Simulation summary

orthorhombic SnBr₂ (Pnnm, orthorhombic) by r2SCAN meta-GGA => formation enthalpy -0.79 eV/atom; vs observed: SnBr2 (Pnma): formation enthalpy -61.4 kcal/mol (298 K)
monoclinic USc₂P (P2₁/c, monoclinic) by r2SCAN meta-GGA => volume per atom 21.9 Å³ per atom
hexagonal Na₂MgSi (P6₃/mmc, hexagonal) by r2SCAN meta-GGA => volume per atom 23.5 Å³ per atom
Rb2HgPdF6 (P21/c) by r2SCAN meta-GGA => D_calc 5.72 g/cm³, E_hull (compound itself excluded from the hull) 17 meV per atom, cohesive energy of the solid 3.27 eV/atom
orthorhombic BaPt₂O₃ (Cmmm, orthorhombic) by r²SCAN+rVV10 => volume per atom 16.2 Å³ per atom
tetragonal CrO₂ (I4/m, tetragonal) by r2SCAN meta-GGA => volume per atom 11.6 Å³ per atom; vs observed: CrO2 (P42/mnm): volume 9.50 Å³/atom (diffraction)
CsCoBr3 (P63/mmc) by r²SCAN+rVV10 => D_calc 4.76 g/cm³
monoclinic Li₄Sr₃Ge₂N₆ (C2/m, monoclinic) by r²SCAN+rVV10 => volume per atom 13.0 Å³ per atom; vs observed: volume 12.94 Å³/atom (diffraction)
hexagonal BaCrO₃ (P6₃/mmc, hexagonal) by r²SCAN+U => formation enthalpy -2.57 eV/atom
orthorhombic AgFeCl₃ (Cmcm, orthorhombic) by r2SCAN meta-GGA => magnetic moment per atom 0.00 μ_B/atom
KNbF6 (Fm-3m) by GGA-PBE => volume per atom 24.6 Å³ per atom; vs observed: KNbF6 (P-4c2): volume 16.85 Å³/atom (diffraction)
monoclinic NaB₂F₇ (C2, monoclinic) by r2SCAN meta-GGA => G-modulus 8.6 GPa, modulus of elasticity 23 GPa
Rb2AgBiBr6 (Fm-3m) by r2SCAN meta-GGA => magnetic moment per atom 0.00 μ_B/atom
SrMnF6 (R-3m) by r²SCAN+U => formation enthalpy -3.26 eV/atom
rhombohedral ThTe₂ (R3̄m, rhombohedral) by HSE06 hybrid DFT => computed energy band gap 1.65 eV
orthorhombic Be₃OF₄ (Amm2, orthorhombic) by r2SCAN meta-GGA => optical permittivity ε_opt 2.04, lowest zone-centre optical mode frequency 110 cm-1, wavenumber of the highest vibrational mode at the Brillouin zone center with TO–LO splitting 1024 cm-1